Crystal & Symmetry & System & Method & Result & expt. \\
\hline
rhombohedral germanium telluride & - & substitutional Cr impurity at the Ge site (Cr_{Ge}), 3.7% Cr & r²SCAN & a-axis lattice constant 4.179 Å; c 11.11 Å; mean dopant–neighbour distance over the 6 closest atoms 2.946 Å; per-atom volume change ΔV/V0 0.073 % & - \\
Rb6AlSb3 & P21/m, monoclinic & - & r²SCAN & a-axis lattice constant 10.71 Å; b-axis lattice constant 6.268 Å; c 12.43 Å & - \\
L10 VIr & - & - & r²SCAN & a-axis lattice constant 2.737 Å; c 3.642 Å & a = 2.77, c = 3.651 Å (diffraction) \\
Ag2GaGeTe4 & I-4 & Al substituting for Ga, 1 in 4 & r²SCAN & a-axis lattice constant 6.407 Å; c 12.41 Å; mean dopant–neighbour distance over the 4 closest atoms 2.637 Å; per-atom volume change ΔV/V0 -0.072 % & - \\
Hf3AlN & Cmcm, orthorhombic & substitutional Co impurity at the Al site (Co_{Al}), 1 in 6 & r²SCAN & a-axis lattice constant 3.304 Å; b-axis lattice constant 11.31 Å; c 8.796 Å; mean dopant–neighbour distance over the 8 closest atoms 2.758 Å; per-atom volume change ΔV/V0 -1.134 % & - \\
Sr2VNbO6 & C2/m & Ba substituting for Sr, 1 in 6 & GGA-PBEsol & a-axis lattice constant 9.630 Å; b-axis lattice constant 5.558 Å; c 5.560 Å; mean dopant–neighbour distance over the 12 closest atoms 2.807 Å; per-atom volume change ΔV/V0 0.954 % & - \\
SrMgRh4 & F-43m, cubic & substitutional Cu impurity at the Rh site (Cu_{Rh}), 3.12% Cu & r²SCAN & a-axis lattice constant 7.479 Å; mean dopant–neighbour distance over the 6 closest atoms 2.649 Å; per-atom volume change ΔV/V0 -0.218 % & - \\
CZTS (Cu2ZnSnS4) & I-42m, tetragonal & substitutional Ta impurity at the Cu site (Ta_{Cu}), 1 in 8 & r²SCAN & a-axis lattice constant 5.475 Å; c 11.02 Å; mean dopant–neighbour distance over the 4 closest atoms 2.326 Å; per-atom volume change ΔV/V0 4.192 % & - \\